Computed values

In5SnSb3Te [C2221] by HSE => calculated band gap 0.36 eV
cubic barium indium niobate (Ba2InNbO6) [Fm-3m] by G0W0 with spin-orbit coupling => calculated band gap 5.55 eV
monoclinic GaAl(PO4)2 [C2] by HSE06+D3 => calculated band gap 7.06 eV
cubic Fe3Co4Al [Im-3m] by r²SCAN => calculated band gap 0.00 eV
Co3V2O8 [Cmce] by r²SCAN => calculated band gap 1.10 eV
corundum-type In2O3 [R-3c] by DD-r2SCANH with spin-orbit coupling => calculated band gap 3.62 eV; vs observed: optical gap 3.08 eV (rhombohedral (corundum-type), from the matched diffraction card and hexagonal indexing, powder, UV-visible absorption)
Ba3MgTaNbO9 [P3m1] by HSE => calculated band gap 4.52 eV
trigonal hafnium oxide (HfO2) [P-3m1] by an optimally tuned hybrid with spin-orbit coupling => calculated band gap 7.31 eV; vs observed: HfO2 (phase not stated): band gap 6.0 eV (gate dielectric)